With GW (G0W0 from PBEsol), we obtain for monoclinic In2GaAlN4 (Pm, monoclinic) a calculated electronic band gap of 1.4 eV.
Calculations on Ru2Rh (Cmcm) (-3% biaxial strain in the (100) plane, other dimensions held) with WC yield a density of electronic states g(E) within roughly 0.2 eV on either side of the Fermi level of 0.768 states/eV per atom.
Calculations on rhombohedral Rh2O3 (R-3c, rhombohedral) (under an applied pressure of 1.5 GPa) with GGA-PBE yield a calculated electronic band gap of 0.6 eV. As measured, Rh2O3 (I, R-3c) at ambient pressure has a band gap of 1.4 eV.
Calculations on rock salt YS (Fm-3m, cubic) (under an applied pressure of 6 GPa) with r²SCAN yield a density of electronic states g(E) within roughly 0.2 eV on either side of the Fermi level of 0.394 states/eV per atom and an avg. Fermi velocity v_F of 9.830 10⁵ m/s.
With PET-OMAD-S (machine-learned potential), we obtain for rhombohedral V2WNb2C5 (R-3m, rhombohedral) (-1% (0001) biaxial strain) an average volume per atom of 10 Å³ per atom.
Calculations on tetragonal Co3NiSi8 (I4/mmm, tetragonal) with revTPSS yield an average volume per atom of 12 Å³ per atom.
Calculations on anti-NiAs-type NbN (+2% (0001) biaxial strain) with PBEsol+SOC yield a calculated electronic band gap of 0.0 eV. Experimentally, unstrained NbN (Fm-3m) has a band gap of 0 eV (a metal, no gap).
With PBE0, we obtain for rhombohedral KLuS2 (R-3m, rhombohedral) a calculated electronic band gap of 4.1 eV. Experiment gives KLuS2 (R-3m) an optical gap of 4.03 eV (at room temperature, by photoluminescence excitation, on Eu-doped single-crystalline platelets).
With PET-OMat-S+D3(BJ) (machine-learned potential), we obtain for triclinic Na5H7Se4O18 (P-1, triclinic) (+1.2% (010) biaxial strain) an energy relative to the unstrained structure of 0.649 meV per atom and an average in-plane normal stress (+ tensile, − compressive) of 0.699 GPa.
With GGA-PBEsol, we obtain for rhombohedral ScBi2TiO6 (R3, rhombohedral) (remark: doubtful: it includes the strain energy of another functional's geometry) a ΔE_f of -2.3 eV per atom.
With PET-MAD-S 1.6 (machine-learned potential), we obtain for MoWSe6 (P4mm) (remark: without LO-TO splitting) a highest optical phonon frequency at Γ of 353 1/cm.
Calculations on tetragonal Au3AsSe4 (I-42m, tetragonal) with vdW-DF-C09 (remark: without LO-TO splitting) yield a highest optical phonon frequency at Γ of 197 1/cm.